According to LDA, PtCo3SiS2 [R-3m] has a net magnetic moment of 0.2 μB per atom. According to rev-vdW-DF2, BAs [Fmm2] has a volume of 19 Å³ per atom. When BAs (F-43m) is measured, the volume is 13.63 Å³/atom (diffraction). According to PBE+U, NaFeSnO4 [Pmc21] has a formation energy of -1.9 eV per atom. According to LDA, SnPtS4 [P-3m1] (+2% biaxial strain in the (0001) plane, other dimensions held) has a mean electron effective mass of 0.38 electron masses. At the MACE-MPA-0 (machine-learned potential) level, CaEuTi2O6 [I-42m] shows a formation energy of -3.3 eV per atom. At the MACE-MPA-0 (machine-learned potential) level, MnZnSe2 [P-6m2] shows a volume of 24 Å³ per atom. At the PBE level, MnFePtNi [Pmmm] (+0.8% biaxial strain in the (010) plane) shows a lattice constant a of 3.695 Å, a lattice constant b of 3.733 Å, a lattice constant c of 3.827 Å, a density of 11.47 g/cm³, a mean distance to the nearest neighbour of 2.626 Å and a shortest distance from Pt to its first shell of neighbours of 2.626 Å. At the HSE06@PBE level, an atomically thin sheet of GeBiSbSe4 shows a calculated band gap of 0.5 eV. According to GLLB-SC, Sr2HfZrO6 [I4/m] (-1% biaxial strain in the (001) plane) has a calculated smallest direct gap of 7.001 eV. According to PET-MAD-S 1.6+D3(BJ) (machine-learned potential), AsPN2Cl4 [Cm] has a volume of 23 Å³ per atom. At the PBEsol level, SiO2 [P42/mnm] (on the lattice of GeO2) (remark: without LO-TO splitting) shows a highest zone-center phonon frequency of 732 cm⁻¹. Experimentally, unstrained SiO2 (P3221) has a highest zone-centre phonon of 1157 cm⁻¹ (1.5 K, infrared reflectivity fit). At the optB88-vdW level, VAsI [P-6m2] (remark: doubtful: it includes the strain energy of another functional's geometry) shows a formation energy of -0.4 eV per atom. At the PBE+U level, Gd2Co5Si8 [P-3m1] shows a formation energy of -0.6 eV per atom. At the PBEsol level, Li4Pt2AgAl [R-3m] shows a volume of 13 Å³ per atom. At the HSE06@PBE level, NaIO2H2 [Cmcm] (on the lattice of NaIO2F2) shows a calculated band gap of 3.5 eV. According to r2SCAN+rVV10, TaMoS4 [P-6m2] has a volume of 19 Å³ per atom.